Simulation summary

hexagonal ordered NaAgSe0.5Te0.5 in No. 187 / PET-OMAD-S (machine-learned potential) / volume per atom: 23.5 Å³/atom
orthorhombic digallium trisulfide in No. 36 / LDA / volume per atom: 19.3 Å³/atom; vs measured: Ga2S3 (Cc): volume 21.34 Å³/atom (294 K, diffraction)
orthorhombic Sr-Au compound Sr2Au in No. 64 / AM05 (remark: doubtful: it relaxed to a cell whose proportions differ from the given one's by over 8%) / volume per atom: 38.6 Å³/atom
Fe2Pd4CuPt in Cmmm / HSE06 / volume per atom: 14.2 Å³/atom
orthorhombic nickel diphosphide in No. 58 / PBEsol / volume per atom: 13.4 Å³/atom; vs measured: NiP2 (C2/c): volume 14.50 Å³/atom (diffraction)
MgZnAl in P-62m / HSE06 / volume per atom: 18.1 Å³/atom
cubic Ca-Ni-Pd compound Ca2NiPd in No. 225 / LDA / volume per atom: 19.1 Å³/atom
BaSrS2O8 in R-3 / HISS+SOC / volume per atom: 14.6 Å³/atom
monoclinic ordered ScP0.25As0.25Sb0.5 in No. 10 / PET-OMat-S (machine-learned potential) / volume per atom: 22.4 Å³/atom
MgPbSn4Se6 in P2/m / SCAN+rVV10 / volume per atom: 26.4 Å³/atom
orthorhombic OsB2 in Pmmn, at 3 GPa / rMS-RPBEl / volume per atom: 9.1 Å³/atom; vs measured: OsB2 (Pmmn) at ambient pressure: volume 9.14 Å³/atom (diffraction)
orthorhombic ordered Sn0.25Si0.25Ge0.5 in No. 25 / HSE06 / volume per atom: 24.9 Å³/atom
orthorhombic lithium silver selenide LiAgSe in No. 67 / HSE06 / volume per atom: 22.2 Å³/atom
tetragonal Ca2MgNSb in No. 123 / revPBE0 / volume per atom: 21.0 Å³/atom
CaWO4 in I41/a / SevenNet-l3i5 (machine-learned potential) / volume per atom: 13.6 Å³/atom; vs measured: volume 13.02 Å³/atom (298 K, diffraction)
cubic platinum rhodium silicide PtRhSi in No. 216 / PBEsol / volume per atom: 14.6 Å³/atom
KAgHfF6 in P312 / PET-MAD-S 1.6 (machine-learned potential) / volume per atom: 18.3 Å³/atom
Ca4AgAu3P4 in Imm2 / PET-MAD-S 1.6 (machine-learned potential) / volume per atom: 20.9 Å³/atom
monoclinic Hf2GeS4Se2 in No. 8, uniaxial strain ∥ [010]: -1.5% / SevenNet-0+D3(BJ) (machine-learned potential) / volume per atom: 21.8 Å³/atom
tetragonal Hf-In-Tl compound HfIn2Tl in No. 119 / r2SCAN / volume per atom: 22.6 Å³/atom
monoclinic gold aluminum gallium selenide Au3AlGa2Se6 in No. 12 / PET-OMat-S (machine-learned potential) / volume per atom: 24.4 Å³/atom
triclinic ordered Cs0.75Rb0.25HSe in No. 1 / AM05 / volume per atom: 33.7 Å³/atom
rhombohedral ordered Mg0.4Zn0.6S0.2Se0.8 in No. 160, +0.8% (10-10) biaxial strain / PBEsol / volume per atom: 23.3 Å³/atom
A15 V3Pt in No. 223, uniaxial strain ∥ [110]: +1.5% / PBEsol / volume per atom: 13.5 Å³/atom; vs measured: unstrained V3Pt (Pm-3n): volume 13.95 Å³/atom (diffraction)
LaInO3 in P63/mmc, -1% uniaxial strain along [11-20] / r2SCAN / volume per atom: 15.7 Å³/atom; vs measured: unstrained LaInO3 (Pnma): volume 13.97 Å³/atom (295 K, diffraction)
tetragonal Y-Zr-Zn-Cd compound YZrZnCd in No. 139 / vdW-DF-cx / volume per atom: 21.4 Å³/atom
rhombohedral Pt-Ni compound PtNi in No. 166 / SevenNet-l3i5 (machine-learned potential) / volume per atom: 13.5 Å³/atom
Ni4LiSb in C2/m / SOGGA11 / volume per atom: 13.2 Å³/atom
Ti2TaNbGe4As4 in I4mm / LDA / volume per atom: 16.2 Å³/atom
CdPtSn2O6 in Cmmm, at 6 GPa / r2SCAN / volume per atom: 12.2 Å³/atom
trigonal molybdenum tungsten aluminum nitride MoW2AlN4 in No. 156 / PET-OMat-S (machine-learned potential) / volume per atom: 11.6 Å³/atom
trigonal lithium lanthanum arsenide Li3LaAs2 in No. 164 / optB88-vdW / volume per atom: 19.4 Å³/atom